Computed values

Experimentally, FeV2O4 (Fd-3m) has a volume of 10.79 Å³/atom (diffraction). Calculations on spinel FeV2O4 with vdW-DF2 yield a volume of 11.2 Å³/atom.
In experiments on RuS2 (Pa-3), the volume is 14.72 Å³/atom (diffraction). With RPBE, we obtain for pyrite-type ruthenium disulfide (Pa-3) a volume of 15.3 Å³/atom.
Calculations on boron antimonide (F-43m) with hybrid DFT (HSE06) yield a volume of 17.9 Å³/atom.
Experimentally, Bi2Se3 (R-3m) has a volume of 28.38 Å³/atom (diffraction). Calculations on rhombohedral bismuth selenide with r²SCAN+D3 yield a volume of 29.1 Å³/atom.
With r²SCAN+D3, we obtain for Zn2PN3 (Cmc21) a volume of 10.3 Å³/atom.
Experimentally, ThS (Fm-3m) has a volume of 22.93 Å³/atom (diffraction). With DFT (LDA), we obtain for NaCl-type thorium monosulfide a volume of 22.3 Å³/atom.
With DFT (r2SCAN), we obtain for Ti3GeC2 MAX phase a volume of 12.3 Å³/atom.
In the lab, CrSi (P213) shows a volume of 12.33 Å³/atom (diffraction). With MACE-MPA-0 (a learned potential that was trained on PBE), at its own relaxed structure and not DFT's, we obtain for CrSi (P213) a volume of 12.5 Å³/atom.
When Zr2Ag (I4/mmm) is measured, the volume is 21.08 Å³/atom (diffraction). Calculations on Zr2Ag (I4/mmm) with revPBE yield a volume of 21.9 Å³/atom.
Calculations on LaNiC2 (Amm2) with HSEsol yield a volume of 13.4 Å³/atom.
Experiment gives RbTbSe2 (R-3m) a volume of 30.37 Å³/atom (153 K, diffraction). Calculations on RbTbSe2 (R-3m) with DFT (PBE) yield a volume of 31.4 Å³/atom.
As measured, Na3AlF6 (P21/c) has a volume of 11.75 Å³/atom (diffraction). With DFT (r2SCAN), we obtain for Na3AlF6 (P21/c) a volume of 11.4 Å³/atom.